{"compound": "NbMoCSi", "space_group": "P3m1", "method": "DFT (PBEsol)", "mean ρ_0 × λ over crystal directions [10⁻¹⁶ Ω m²]": 11.79, "in-plane ρ_0 × λ (⊥ c) [10⁻¹⁶ Ω m²]": 12.20, "c-axis resistivity–mean free path product [10⁻¹⁶ Ω m²]": 11.05, "Poisson's ratio ν_H in the Hill approximation": 0.355}
{"compound": "Si2TaTi", "space_group": "No. 166", "method": "DFT (PBEsol)", "mean ρ_0 × λ over crystal directions [10⁻¹⁶ Ω m²]": 11.77, "in-plane ρ_0 × λ (⊥ c) [10⁻¹⁶ Ω m²]": 11.12, "c-axis resistivity–mean free path product [10⁻¹⁶ Ω m²]": 13.30, "Poisson's ratio ν_H in the Hill approximation": 0.349, "longitudinal wave velocity of the polycrystalline aggregate [km/s]": 5.345, "transverse wave speed c_T in a polycrystalline solid [km/s]": 2.571}
{"compound": "AsNb2P", "space_group": "No. 187", "method": "DFT (r2SCAN)", "mean ρ_0 × λ over crystal directions [10⁻¹⁶ Ω m²]": 49.00, "in-plane ρ_0 × λ (⊥ c) [10⁻¹⁶ Ω m²]": 66.12, "c-axis resistivity–mean free path product [10⁻¹⁶ Ω m²]": 32.28, "Poisson's ratio ν_H in the Hill approximation": 0.241, "longitudinal wave velocity of the polycrystalline aggregate [km/s]": 6.762, "transverse wave speed c_T in a polycrystalline solid [km/s]": 3.951}
{"compound": "CHfNTi", "space_group": "No. 156", "experiment": "CHfNTi (alloy, Fm-3m): Poisson's ratio = 0.21 (sound velocity)", "method": "DFT (r2SCAN)", "mean ρ_0 × λ over crystal directions [10⁻¹⁶ Ω m²]": 13.15, "in-plane ρ_0 × λ (⊥ c) [10⁻¹⁶ Ω m²]": 20.26, "c-axis resistivity–mean free path product [10⁻¹⁶ Ω m²]": 7.722, "Poisson's ratio ν_H in the Hill approximation": 0.256, "longitudinal wave velocity of the polycrystalline aggregate [km/s]": 6.880, "transverse wave speed c_T in a polycrystalline solid [km/s]": 3.941}